Crystal, Symmetry, Functional, Result, measured
Ce2Na3Cl8, No. 12, r2SCAN+U, site moments (Ce) 1.41 μB, -
Co5Fe5Mo2Y, No. 2, r2SCAN, site moments (Y) -0.25 μB; site moments (Mo) -0.19 μB, -
HfZrFeRh, F-43m, r2SCAN, site moments (Hf) -0.24 μB; site moments (Zr) -0.26 μB; site moments (Fe) 1.80 μB; site moments (Rh) 0.30 μB, -
K2CrH2F8, P21/c, r2SCAN+U, site moments (Cr) 1.62 μB, -
Mn3Cu2O8, No. 5, r2SCAN+U, site moments (Cu) -0.69 μB, -
MnLaBaS4, No. 63, r2SCAN, site moments (Mn) 3.62 μB, -
AuPd3Ni2, No. 123, r2SCAN, site moments (Ni) 1.02 μB, -
Ni4FeLa, No. 187, r2SCAN, site moments (La) -0.11 μB; site moments (Fe) 2.97 μB, "Ni4FeLa (alloy, P6/mmm): ordered moment 2.11 μB (for Fe, 20 K, neutron powder diffraction)"